DFT results

DFT-PBEsol run on CsRbAg4I6 (space group Amm2, No. 38), under uniaxial strain of +1.2% in the [010] direction finished: calculated electronic band gap = 2.2 eV
r²SCAN+rVV10 run on NbReSTe3 (space group P3m1, No. 156) finished: formation energy from the elements = -0.3 eV/atom
DFT-PBE run on HfPd (space group Cmcm, No. 63) finished: DOS near EF (about ±0.2 eV) = 0.667 states/eV per atom, average band velocity magnitude at EF = 3.015 10⁵ m/s
DFT-PBEsol run on LuMn5 (space group P6/mmm, No. 191), using the LuNi5 cell parameters finished: DOS near EF (about ±0.2 eV) = 1.703 states/eV per atom, maximum atom-resolved spin moment = 0.012 μ_B
PET-MAD-S 1.6 (machine-learned potential) run on Hf3N4 (space group I-43d, No. 220) finished: atomic volume = 15 A^3/atom
SevenNet-l3i5+D3(BJ) (machine-learned potential) run on ZrNBr, nanosheet, under an in-plane biaxial strain of -1% (remark: without LO-TO splitting) finished: maximum zone-center phonon frequency (no LO-TO splitting) = 640 cm^-1
rVV10 run on Na2TeO3 (space group Pma2, No. 28) finished: density = 3.810 g/cm³, mean distance to the closest neighbouring atom = 2.049 Å, lattice parameter along the a axis = 10.64 Å, cell parameter along the b axis = 4.844 Å, unit cell dimension c = 3.746 Å, mean radius of the first coordination shell around the sodium site = 2.276 Å
DFT (r2SCAN) run on Y4As2S3 (space group P-6m2, No. 187) finished: atomic volume = 26 A^3/atom
DFT (r2SCAN) run on Sn2OH2 (space group C2/m) (remark: doubtful: it includes the strain energy of another functional's geometry) finished: formation energy from the elements = -0.3 eV/atom
DFT-PBE run on Pb3Hf2TiO9 (space group P4/mmm) finished: atomic volume = 14 A^3/atom
vdW-DF-C09 run on Cu2NiAg (space group R3m, No. 160) (remark: doubtful: it includes the strain energy of another functional's geometry) finished: formation energy from the elements = 0.2 eV/atom
rev-vdW-DF2 run on Mo3SnS8 (space group P-6m2) finished: DOS near EF (about ±0.4 eV) = 0.093 states/eV per atom
PET-MAD-S 1.6 (machine-learned potential) run on hexagonal-diamond Ge (space group P63/mmc) finished: bulk elastic modulus = 60 GPa [experiment: Ge (diamond, Fd-3m): bulk modulus = 75 GPa (single crystal, adiabatic)]
vdW-DF run on Be (space group P6_3/mmc, No. 194) finished: atomic volume = 8 A^3/atom [experiment: volume = 8.11 Å³/atom (diffraction)]
HSE06@PBE run on SnBiSbSe4, nanosheet (remark: doubtful) finished: electron affinity χ = 4.8 eV
DFT (r2SCAN) run on HfZrO4 (space group P-4m2) (remark: without LO-TO splitting) finished: maximum zone-center phonon frequency (no LO-TO splitting) = 660 cm^-1
DFT-PBEsol run on GaIn3As2Sb2 (space group P3m1, No. 156) finished: atomic volume = 30 A^3/atom
DFT (r2SCAN) run on YN (space group Fm-3m), on the lattice of LuN finished: mean distance to the closest neighbouring atom = 2.375 Å, ⟨dNN⟩ (Y site, 6-fold coordination) = 2.375 Å
DFT-PBEsol run on MgZn3S4 (space group Pm, No. 6) finished: atomic volume = 20 A^3/atom
HSE06@PBE run on NaNbS2 (space group P63/mmc), -0.75% biaxial strain in the (0001) plane finished: calculated electronic band gap = 1.0 eV
DFT-PBEsol run on Nb2FePt3 (space group R-3m, No. 166), using the Hf2FePt3 cell parameters finished: net magnetic moment μ = 0.5 Bohr magnetons per atom
HSE06@PBE run on 9R-BaGeO3 finished: calculated direct band gap = 3.877 eV
DFT-PBEsol run on cubic diamond (C), pressurized to 6 GPa finished: hole effective mass (harmonic mean over directions) = 0.339 m₀ [experiment: C (diamond, Fd-3m): hole mass = 1.1 m_e (single crystal, effective mass from Hall data, natural p-type, Hall measurements)]
DFT-PBEsol run on Pt3NiGe2Si2 (space group Pm, No. 6), (001) biaxial strain, ε∥ = -4.5%, ε⊥ = 0 finished: DOS near EF (about ±0.2 eV) = 0.275 states/eV per atom, strain energy Es = 89.92 meV/atom, average in-plane normal stress (+ tensile, − compressive) = -23.66 GPa